Simulation summary

V7La8SbO32 (space group P1, no. 1), without spin polarization by DFT-HSE06 -> cell volume per atom 14.1 Å³/atom
IrVHf (space group Cmcm, no. 63) by DFT-r2SCAN -> cell volume per atom 16.1 Å³/atom
Pr2RuIrSi2 (space group P-4m2) by DFT-r2SCAN -> cell volume per atom 20.8 Å³/atom
Hf11N12 (space group P-1, no. 2) by DFT-r2SCAN -> cell volume per atom 11.9 Å³/atom
rock-salt BaO (space group Fm-3m) by DFT-r2SCAN -> cell volume per atom 21.3 Å³/atom
beta-CdP2 by DFT-r2SCAN -> cell volume per atom 23.4 Å³/atom; vs measured: volume = 23.04 Å³/atom (diffraction)
HfCuLiSe3 (space group Pnma, no. 62) by DFT-r2SCAN -> cell volume per atom 20.6 Å³/atom
MnMgTe2 (space group P-3m1, no. 164) by r²SCAN+rVV10 -> cell volume per atom 25.3 Å³/atom
Li2PtGa (space group F-43m) by DFT-r2SCAN -> cell volume per atom 13.6 Å³/atom; vs measured: volume = 13.97 Å³/atom (diffraction)
Ti5GeSi2 (space group I4/mcm, no. 140) by DFT-r2SCAN -> cell volume per atom 15.6 Å³/atom
Ga16Ir7Sc6 (space group Fm-3m, no. 225) by DFT-r2SCAN -> cell volume per atom 16.2 Å³/atom
Al27As26N (space group P1, no. 1) by DFT-HSE06 -> cell volume per atom 22.3 Å³/atom